Calculated properties

We ran GGA-PBEsol on tetragonal silver tetraiodomercurate(II) in #121 and found that its volume is 36 A^3/atom. Experimentally, Ag2HgI4 (I-4) has a volume of 36.01 Å³/atom (diffraction).
When hexagonal Sn₂Ga₃RhY₃ in #189 is calculated with r2SCAN meta-GGA, the volume is 22 A^3/atom.